When Heusler Cu2ZrAl (Fm-3m) is calculated with DFT-r2SCAN, the volume is 14.9 Å³ per atom.
We ran DFT-r2SCAN on the (10-1) surface of Zr4Cu2In5 (P2/m) and found that its surface energy is 1.20 J/m².
When As1 Pb3 Zr5 (P6<sub>3</sub>/mcm, hexagonal) is calculated with DFT-r2SCAN, the shear modulus is 66 GPa and the Young's modulus is 166 GPa.
We ran DFT-PBEsol on a dilute Mn impurity in C6 Hf1 Ta5 (C2/m, monoclinic) and found that its heat of solution of Mn on Hf's site is 1.37 eV, its heat of solution of Mn on Hf's site at saturation is 1.58 eV and its change of volume by one atom of Mn on Hf's site is -5.4 Å³.
We ran derived from HSE06, and from the study of doping limits (r2SCAN, against HSE06's band edges) on YInO<sub>3</sub> (yttrium indium oxide) (P6<sub>3</sub>cm, hexagonal) and found that its span between the two doping limits is 3.53 eV.
When Ba1 Zn1 (Pm-3m, cubic) is calculated with DFT-r2SCAN, the net moment is 0.00 μB per atom.
We ran DD-RSH-CAM with spin-orbit coupling on M'-yttrium tantalate (P2/c, monoclinic) and found that its calculated band gap is 6.88 eV. In the lab, it shows a band gap of 5.1 eV (powder, absorption edge and luminescence excitation).
We ran HSE06+D3 on Ge1 S3 Sn1 (P2<sub>1</sub>/c, monoclinic) and found that its net moment is 0.00 μB per atom.
When Ce3 O14 Th4 (C2/m, monoclinic) is calculated with DFT-HSE06, the energy of formation is -3.78 eV per atom.
We ran DFT-HSE06 on O8 Ti1 Zr3 (I-42m, tetragonal) and found that its calculated least direct gap is 5.26 eV, its density is 5.67 g/cm³ and its energy above competing phases is 34 meV/atom.
We ran an optimally tuned hybrid with spin-orbit coupling on Cu1 K1 O1 (I4/mmm, tetragonal) and found that its calculated band gap is 3.67 eV.
We ran DFT-r2SCAN on Ca1 Se2 Sn1 (R-3m, rhombohedral) and found that its energy of formation is -1.32 eV per atom.
When Zr18N (P-3m1) (no spin) is calculated with DFT-r2SCAN, the energy of formation is -0.21 eV per atom.
When a dilute Hf impurity in marcasite-type ruthenium dinitride is calculated with DFT-r2SCAN, the heat of solution of Hf is -2.87 eV, the heat of solution of Hf at saturation is 1.50 eV and the change of volume by one atom of Hf is 5.9 Å³.
When Rh4 Sc5 Si10 (P4/mbm, tetragonal) is calculated with DFT-r2SCAN, the shear modulus is 64 GPa and the Young's modulus is 165 GPa.
We ran r2SCAN+rVV10 on orthorhombic chromium vanadate (Cmcm, orthorhombic) and found that its volume is 11.3 Å³ per atom. As measured, it has a volume of 11.38 Å³/atom (diffraction).
We ran DFT-r2SCAN on Ag3 Sn1 Sr2 (Pmc2<sub>1</sub>, orthorhombic) and found that its energy of formation is -0.40 eV per atom.
We ran DFT-r2SCAN on Cd1 Cu1 Ga1 S3 (C222<sub>1</sub>, orthorhombic) and found that its energy of formation is -0.72 eV per atom.
We ran DFT-HSE06 on Bi3ScO6 (Ia-3) and found that its calculated least direct gap is 3.28 eV and its calculated band gap with spin-orbit coupling is 2.95 eV.
When the (100) Pt2 U1 Zn4 surface (P4<sub>2</sub>/mnm, tetragonal) is calculated with DFT-r2SCAN, the surface energy is 1.26 J/m².
When As4 Cd1 Ga4 S1 (R3m, rhombohedral) is calculated with the study of doping limits (r2SCAN+rVV10, against HSE06's band edges), the n-type doping limit below the conduction-band bottom is -0.08 eV and the p-type doping limit above the valence-band top is -0.23 eV.
When Ga2 S1 Si1 (P-4m2, tetragonal) is calculated with a fit to the RPA's screening (on r2SCAN's bands), the inverse range of the screening is 1.22 Å⁻¹.
We ran DFT-r2SCAN on TiTaC (P3m1) and found that its largest atomic moment is 0.14 μB, its magnetisation is 0.15 T and its size of the spin polarisation at Fermi level is 35 %.
When Al2 Mg1 Te4 (R-3m, rhombohedral) is calculated with rev-vdW-DF2, the net moment is 0.00 μB per atom.